DFT results

PET-MAD-S 1.6 (machine-learned potential) predicts that orthorhombic ordered Hf0.5Ti0.5Si2(010) surface (Amm2) (film thickness 3.6 Å) has a surface energy of 1.92 J/m².

PBE predicts that a gallium atom occupying a germanium lattice site (GaGe) in trigonal GeSi2C2Sn (P3m1) (sublattice concentration 1/9) (remark: doubtful) has a substitution energy of 0.01 eV.

MACE-MPA-0 (machine-learned potential) predicts that the (010) surface of Mo2C (Pbcn) (9.1 Å film) has a surface energy of 2.95 J/m².

PBE+D3(BJ) gives an atomically thin sheet of rhombohedral ordered AlTe0.5Se0.5 (R3m) (3-layer-thick film) a mean distance to the nearest neighbour of 2.548 Å, a height between the outermost atoms of 21.58 Å and a mean spacing of the layers of 8.282 Å.

PW91 gives a neutral H vacancy (next to 2 Ga) in AlGaH6 (Imma) (32-atom cell, from the pure elements) (remark: doubtful: it includes the strain energy of another functional's geometry) a defect formation energy of 0.64 eV.

PBEsol predicts that orthorhombic Al2GaP3(010) surface (Imm2) (film thickness 5.8 Å) has a theoretical smallest direct gap of 0.672 eV.

PET-OMat-S (machine-learned potential) predicts that gamma-tellurium(IV) oxide(001) surface (film thickness 17.6 Å) has a surface energy of 0.45 J/m².

optB88-vdW gives trigonal Pt2Sn2SbS7 (P3m1) (large pair separation) a theoretical gap between filled and empty levels of 0.000 eV.

PBEsol predicts that a neutral nitrogen vacancy (VN) (next to 3 Ge and 1 Mg) in trigonal magnesium germanium nitride (MgGeN2) (P3m1) (+2% biaxial epitaxial strain on (0001) (ordered-phase indexing), 36-atom simulation cell) (remark: doubtful) has a net spin moment of the cell of 0.274 μB and a largest spin moment on one atom of 0.023 μB.

rev-vdW-DF2 gives PbSnO2 (P21/m) a volume of 19.2 Å³ per atom.

LDA gives an atomically thin sheet of rhombohedral MoSeTe (R3m) (1L nanosheet) (remark: doubtful) an ionization potential of 5.00 eV.

r2SCAN+rVV10 gives an atomically thin sheet of monoclinic Sb4SSe3Te2 (Cm) (1L nanosheet) (remark: doubtful) an ionization potential of 5.79 eV.

As measured, InN (P63mc) has a band gap of 0.7 eV (photoluminescence). HSE06 gives wurtzite indium(III) nitride (P6_3mc) a theoretical smallest direct gap of 0.709 eV.

PBE gives substitutional hafnium (HfTi) (14-fold site) in orthorhombic titanium (Ti) (Cmmm) (doped with 2.78% hafnium and biaxially strained by +3% in the (10-10) plane) a lattice constant a of 4.717 Å, a lattice constant b of 7.810 Å, a lattice constant c of 2.916 Å, a mean distance from the doped site to its 14 nearest neighbours of 3.049 Å and a change in volume per atom of 0.417 %.

PBE gives bcc vanadium metal a density of states within about 0.4 eV of the Fermi level of 1.633 states/eV per atom.

HSE06@PBE predicts that trigonal ordered GaP0.5As0.5(11-20) surface (P3m1) (film thickness 3.9 Å) has an ionization potential of 6.08 eV.